compound	symmetry	case	theory	remark	result	experiment
PbZnTe2 (lead zinc telluride)	#140	under 2 GPa	HSE03	-	theoretical smallest valence-to-conduction band gap at the same k-point 0.296 eV	-
half-Heusler TiCoAs	#216	-	PBEsol	-	total (electronic + ionic) dielectric constant 29.1	-
4H-GaSe	-	biaxial ε∥ = -1.2%, (0001) plane	PBE+D3(BJ)	doubtful	average high-frequency dielectric constant 7.818; orientationally averaged refractive index in the long-wavelength limit 2.796	unstrained GaSe (phase not stated): electronic permittivity = 6.55, refractive index = 3 (at 514 nm, coarsely rounded value)
InGaPSb	#160	-	MACE-MPA-0 (machine-learned potential)	-	heat of formation -0.21 eV per atom	-
Pb2ZrTiO6	Cm	-	PBEsol	-	theoretical smallest valence-to-conduction band gap at the same k-point 2.729 eV	-
In2GaAlN4 (indium gallium aluminum nitride)	#82	-	GLLB-SC	-	theoretical band gap 2.02 eV	-
intermetallic FeIr	#166	(0001) in-plane biaxial strain of +3%, no out-of-plane cell relaxation	PET-OMat-S (machine-learned potential)	-	E(ε) − E(0) 6.955 meV per atom; mean in-plane stress σ∥ (positive = tensile) 5.574 GPa	-
Mo2SSe3	-	ultrathin sheet, isotropic in-plane strain of -0.75%	rSCAN	-	harmonic mean of the directional hole effective masses 0.621 mₑ; E(ε) − E(0) 1.890 meV per atom; average in-plane stress (tensile positive) -1.175 N/m	-
FeCuSi2 (iron copper silicide)	#31	-	PBE	-	electronic DOS in a window of about ±0.2 eV centered on the Fermi energy 0.274 states/eV per atom; spin polarization P close to the Fermi level 40.44 %; maximum spin magnetic moment on a single atom 1.004 μB	-
LuScSi2O7	C2	+3.6% biaxial strain in the (100) plane, other dimensions held	PBEsol	-	theoretical smallest valence-to-conduction band gap at the same k-point 4.391 eV	-
Zr2HfTiO8 (zirconium hafnium titanium oxide)	#71	biaxial ε∥ = +0.8%, (001) plane	PBEsol	doubtful	CBM effective mass 1.24 mₑ	-
cubic CaTiO3	#221	biaxial ε∥ = +1%, (001) plane	vdW-DF-cx	-	theoretical band gap 1.80 eV	unstrained CaTiO3 (Pnma): band gap = 3.6 eV (approximate)
HgTe (mercury telluride)	#225	with the lattice vectors of PbTe	LDA	-	theoretical band gap 0.00 eV	unstrained HgTe (F-43m): band gap = 0.0 eV (300 K)
GeSc2Se2Te2	#1	-	optB88-vdW	doubtful: it includes the strain energy of another functional's geometry	heat of formation -0.99 eV per atom	-
PbSnO3	P4mm	-	r²SCAN	doubtful: it includes the strain energy of another functional's geometry	relative energy vs. the Pm-3m polymorph -17.14 meV per atom	-
InScN2 (indium scandium nitride)	#156	-	LDA	-	elastic stiffness constant C33 152.9 GPa; elastic stiffness constant C44 49.46 GPa	-
Sn2GeSi7	Imm2	+1.5% shear strain between [001] and [100]	r²SCAN	-	average nearest-neighbor distance ⟨dNN⟩ 2.422 Å; shortest bond length from Si to its first coordination sphere 2.380 Å; longest Si bond length in the first coordination shell 2.562 Å	-
Ge3SiO8	#148	biaxial ε∥ = +2.4%, (0001) plane	rigid-ion Morse (force field)	-	volume per atom 8.9 Å³/atom	-
W3MoS5Se3	#6	-	rev-vdW-DF2	-	volume per atom 19.0 Å³/atom	-
orthorhombic PdS2	-	-	rev-vdW-DF2	-	a 5.515 Å; lattice constant b 5.591 Å; c 7.361 Å; ρ_calc 4.991 g/cm^3; average nearest-neighbor distance ⟨dNN⟩ 2.182 Å; shortest bond length from S to its first coordination sphere 2.102 Å	a = 5.46, b = 5.541, c = 7.531 Å (diffraction, on the paper's own axes), density = 4.71 g/cm³ (orthorhombic)
ZrTiS4 (zirconium titanium sulfide)	#164	biaxial ε∥ = +1%, (0001) plane	SevenNet-0+D3(BJ) (machine-learned potential)	-	softest optical mode frequency at q = 0 (negative if unstable) 34.31 cm^-1	-
C15 Au2Na	-	-	PBE	-	electronic DOS in a window of about ±0.2 eV centered on the Fermi energy 0.245 states/eV per atom	-
Pt2GeSi	#31	-	PBE	-	softest optical mode frequency at q = 0 (negative if unstable) 30.81 cm^-1	-
GeSb2Te4	#166	-	TPSS	-	theoretical band gap 0.00 eV	-